Simulation summary

- InAu<sub>2</sub>Sn in F-43m: DFT-r2SCAN density of states within about 0.2 eV of the Fermi level 0.466 states/eV per atom, mean Fermi velocity 11.67 10⁵ m/s
- W<sub>3</sub>MoS<sub>2</sub>Te<sub>6</sub> in Pm: r2SCAN+D3(BJ) energy of formation -0.34 eV/atom
- Al<sub>5</sub>BN<sub>6</sub> in P3m1: DFT-PBE mean electron mass 0.35 m_e
- InAl<sub>2</sub>BP<sub>4</sub> in P3m1, +1.5% uniaxial strain along [0001]: optB88-vdW energy relative to the unstrained cell 2.630 meV/atom, uniaxial stress, positive in tension 2.791 GPa
- MnFeAl<sub>2</sub> in P4/mmm, -0.5% uniaxial strain along [100]: PET-OMat-S (machine-learned potential) energy relative to the unstrained cell 0.175 meV/atom, uniaxial stress, positive in tension -0.858 GPa
- ordered Cd<sub>0.5</sub>Zn<sub>0.5</sub>S in P3m1: DFT-PBEsol lowest optical phonon at the zone centre (negative if imaginary) 56.55 cm⁻¹, mean electronic relative permittivity 6.180
- zinc-blende GaSb in F-43m, +3% biaxial strain in the (001) plane, other dimensions held: SevenNet-0 (machine-learned potential) energy relative to the unstrained cell 14.01 meV/atom, mean in-plane stress, positive in tension 2.297 GPa
- Li<sub>2</sub>TaNbO<sub>6</sub> in P4/m, at 6 GPa: DFT-PBE hole mass (harmonic mean over directions) 1.803 m_e
- α-NaS in P-62m, +1% biaxial strain in the (0001) plane: HSE06@PBE calculated smallest direct gap 2.825 eV
- Hf<sub>2</sub>ZrS<sub>6</sub> in P-3m1: DFT-r2SCAN calculated band gap 1.15 eV
- Mg<sub>3</sub>HgZn<sub>2</sub>O<sub>6</sub> in Cm: MACE-MPA-0 (machine-learned potential) bulk modulus 105 GPa
- SnVS4 in P-6m2: WC net moment 0.08 μB/atom
- ordered CdSe<sub>0.5</sub>Te<sub>0.5</sub> in P3m1, -3% biaxial strain in the (0001) plane: DFT-HSE06 calculated smallest direct gap 0.933 eV
- PtSe<sub>2</sub>, two-dimensional crystal, -1.5% biaxial strain in its plane: GFN1-xTB (tight binding) (remark: without LO-TO splitting) top optical phonon 222 cm-1
- ZnSiO<sub>3</sub> in Ibam, +1% uniaxial strain along [010], other dimensions held: DFT-PBEsol mean electron mass 0.46 m_e
- NbWS<sub>4</sub>, two-dimensional crystal: DFT (LDA) calculated band gap 0.00 eV
- In<sub>3</sub>GaSe<sub>2</sub>S<sub>2</sub> in R3m, +3% biaxial strain in the (0001) plane, other dimensions held: PBE+D3(BJ) (remark: doubtful) hole mass (harmonic mean over directions) 0.401 m_e
- ordered Sc<sub>0.5</sub>In<sub>0.5</sub>N in R-3m, at 6 GPa: HSEsol calculated band gap 3.08 eV
- CaBe2Ge2-type ThNi<sub>2</sub>P<sub>2</sub>, +2.25% biaxial strain in the (100) plane: DFT-r2SCAN lattice constant c 9.158 Å, density 8.845 g/cm³, mean distance to the nearest neighbour 2.441 Å, shortest distance from P to its first shell of neighbours 2.265 Å, longest distance from P to its first shell of neighbours 2.405 Å, strain normal to the (100) plane -2.196 %; vs measured: unstrained ThNi2P2 (P4/nmm): a = 4.085, c = 9.08 Å (Guinier X-ray powder diffraction)
- TlCl in Cmcm, +1% biaxial strain in the (100) plane: DFT-PBEsol (remark: doubtful) mean electron mass 0.32 m_e; vs measured: unstrained TlCl (Pm-3m): electron mass = 0.56 m_e (polaron mass, low temperature, cyclotron resonance)
- Rh<sub>2</sub>NiSn in Fm-3m: PET-OMat-S (machine-learned potential) volume 14.8 Å³/atom; vs measured: volume = 14.44 Å³/atom (diffraction)
- HfTiO4 in P21/c, +2% uniaxial strain along [100], other dimensions held: r2SCANh calculated band gap 3.43 eV; vs measured: HfTiO4 (orthorhombic, Pbcn): optical gap = 3.42 eV (nanostructure, nanocrystalline sputtered film, allowed indirect transition, optical transmission)
- NiCu<sub>3</sub> in C2/m, +1.5% biaxial strain in the (001) plane: DFT-PBEsol volume 11.2 Å³/atom
- W<sub>2</sub>GeSiO<sub>8</sub> in Pmmm: DFT-PBEsol energy of formation -2.01 eV/atom
- RuPd<sub>2</sub>NiGe<sub>2</sub> in P-4m2: DFT-r2SCAN volume 14.4 Å³/atom
- La<sub>3</sub>Al in Pm-3m: DFT-r2SCAN bulk modulus 39 GPa
- NiTa2 in Fm-3m: SevenNet-l3i5 (machine-learned potential) (remark: without LO-TO splitting) top optical phonon 174 cm-1
- TiFeO3 in R3c, on the lattice of ScFeO3: WC calculated band gap 0.00 eV
- Ruddlesden–Popper Li<sub>2</sub>SrTa<sub>2</sub>O<sub>7</sub> in I4/mmm, +2.4% biaxial strain in the (001) plane: SevenNet-l3i5 (machine-learned potential) (remark: without LO-TO splitting) top optical phonon 771 cm-1
- orthorhombic Co<sub>2</sub>P: DFT-PBE (remark: doubtful: it includes the strain energy of another functional's geometry) energy of formation -0.49 eV/atom; vs measured: formation enthalpy = -179.9 kJ/mol, or -0.6215 eV/atom (anti-PbCl2 type, from red phosphorus)
- ordered W<sub>0.5</sub>Mo<sub>0.5</sub>Se<sub>2</sub> in P-6m2, +2% biaxial strain in the (0001) plane: GFN1-xTB (tight binding) (remark: doubtful: it relaxed to a cell whose proportions differ from the given one's by over 8%; without LO-TO splitting) top optical phonon 296 cm-1
- Ti<sub>8</sub>CN<sub>3</sub> in P2/m, +3% uniaxial strain along [010]: GFN1-xTB (tight binding) (remark: doubtful: it relaxed to a cell whose proportions differ from the given one's by over 8%) energy relative to the unstrained cell 7.481 meV/atom, uniaxial stress, positive in tension 6.082 GPa